We ran r2SCAN meta-GGA on Na8SF6 [R-3] and found that its electron effective mass is 0.50 electron masses.
We ran DFT (PBEsol) on Sn2GeSi9 [P3m1] and found that its elastic constant C33 is 175.3 GPa, its elastic constant C44 is 37.72 GPa, its Poisson's ratio (Hill average) is 0.267, its Vickers hardness (empirical estimate) is 6.514 GPa, its longitudinal speed of sound in a polycrystal is 6.226 km/s and its transverse speed of sound in a polycrystal is 3.513 km/s.
We ran rev-vdW-DF2 on Mo3ZrCN3 [P3m1] (remark: doubtful: it includes the strain energy of another functional's geometry) and found that its formation energy is -0.7 eV per atom.
When Zr2PdP3 [P-4m2] is calculated with HSE06 hybrid DFT, the formation energy is -1.1 eV per atom.
In experiments on unstrained YNi2Si2 (I4/mmm), the volume is 14.97 Å³/atom (diffraction). We ran DFT (PBEsol) on YNi2Si2 (yttrium nickel silicide) [I4/mmm] ((110) plane strained biaxially by -1%) and found that its volume is 14 Å³ per atom.
We ran DFT (PBEsol) on Sr3BiO (strontium bismuth oxide) [Pm-3m] and found that its formation energy is -1.6 eV per atom.
When GaIn3Se2S2 [R3m] (at 6 GPa) is calculated with HSE06+D3(BJ), the lowest optical phonon at the zone centre (negative if imaginary) is 38.30 cm⁻¹.
When MgZn5Te6 (magnesium zinc telluride) [P-31m] is calculated with DFT (PBEsol) (remark: doubtful: the cell and its end members may not have kept one structure), the energy of mixing from MgTe and ZnTe in the P63/mmc structure is 16.61 meV/atom.
We ran HSE06+D3(BJ) on ZnCdAl2Br8 [P1] and found that its computed band gap is 3.7 eV.
We ran r2SCAN+SOC on Ag4SnSb (silver tin antimonide) [P4/mmm] ((110) plane strained biaxially by +1.5%) (remark: doubtful) and found that its energy relative to the unstrained cell is 2.318 meV/atom.
When Ce2O2S [P-3m1] is calculated with HSE06 hybrid DFT, the magnetic moment is 0.4 μB per atom.
When HgZn4Se4Te [Imm2] is calculated with PET-OMAD-S+D3(BJ) (machine-learned potential), the shear modulus (Hill average) is 22.52 GPa, the Young's modulus (Hill average) is 60.31 GPa, the Poisson's ratio (Hill average) is 0.339, the longitudinal speed of sound in a polycrystal is 3.826 km/s, the transverse speed of sound in a polycrystal is 1.890 km/s and the elastic Debye temperature is 219.5 K.
We ran DFT-LDA on Zr2W3N5 (zirconium tungsten nitride) [P-6m2] (remark: doubtful: it includes the strain energy of another functional's geometry) and found that its formation energy is -1.4 eV per atom.
We ran DFT (PBEsol) on Ca2DyO3 [P-3m1] and found that its magnetic moment is 0.8 μB per atom.
We ran DFT-LDA on In2GaAl3P6 (indium gallium aluminum phosphide) [P31m] and found that its formation energy is -0.4 eV per atom.
When CaSnPbTe3 [Imm2] is calculated with SCAN+rVV10 (remark: doubtful), the hole mass (harmonic mean over directions) is 0.154 m_e.
We ran HSE06 hybrid DFT on Ba2CdGa2O6 [C2/m] (remark: doubtful) and found that its hole mass (harmonic mean over directions) is 1.261 m_e.
When Sc3PdGa3Ge2 (scandium palladium gallium germanide) [P-62m] is calculated with DFT (PBEsol), the elastic constant C33 is 181.1 GPa, the elastic constant C44 is 76.96 GPa, the Poisson's ratio (Hill average) is 0.303, the longitudinal speed of sound in a polycrystal is 5.077 km/s, the transverse speed of sound in a polycrystal is 2.699 km/s and the elastic Debye temperature is 348.9 K.
When Ca2NiAuN (calcium nickel gold nitride) [P4/mmm] is calculated with DFT-LDA, the volume is 17 Å³ per atom.
We ran AM05 on dimolybdenum nitride (Mo2N) [R-3m] (at 8 GPa) and found that its density of states within about 0.2 eV of the Fermi level is 0.547 states/eV per atom and its mean Fermi velocity is 4.277 10⁵ m/s.
When CuAsTe [Pnma] is calculated with PET-OMat-S (machine-learned potential), the volume is 25 Å³ per atom.
When TiMoAl4 intermetallic [Amm2] is calculated with DFT (PBEsol), the formation energy is -0.3 eV per atom.
We ran r2SCAN+D3(BJ)-ATM on Rb2CdF4 (rubidium cadmium fluoride) [I4/mmm] ((001) plane strained biaxially by -0.8%) (remark: without LO-TO splitting) and found that its highest zone-center phonon is 462 cm⁻¹.
We ran rev-vdW-DF2 on Al4InAs2Sb3 [Cm] (ε_[010] = +2%, uniaxial) and found that its computed band gap is 0.8 eV.
When BaMgAg intermetallic [I4/mmm] is calculated with PET-MAD-S 1.6 (machine-learned potential) (remark: without LO-TO splitting), the highest zone-center phonon is 210 cm⁻¹.
When V2Cr2Mo intermetallic [Amm2] is calculated with DFT-LDA, the density of states within about 0.4 eV of the Fermi level is 0.748 states/eV per atom.
When Ca2PtAuN (calcium platinum gold nitride) [P4/mmm] is calculated with DFT-LDA, the density of states within about 0.2 eV of the Fermi level is 0.413 states/eV per atom.
We ran DFT (PBEsol) on ordered W0.2Mo0.8C [P-6m2] and found that its formation energy is -0.2 eV per atom.
When AlCsSeS [Ama2] (ε_[001] = -0.5%, uniaxial) is calculated with TM, the computed band gap is 3.2 eV.
We ran r2SCAN meta-GGA on V2NiPt2Pd intermetallic [Pmm2] and found that its formation energy is -0.4 eV per atom.
We ran HSE06 hybrid DFT on MgNbAl4 intermetallic [F-43m] and found that its formation energy is -0.1 eV per atom.
We ran DFT (PBEsol) on antiperovskite Sr3SnO [Pm-3m] and found that its longitudinal speed of sound in a polycrystal is 4.501 km/s, its transverse speed of sound in a polycrystal is 2.801 km/s and its elastic Debye temperature is 308.8 K.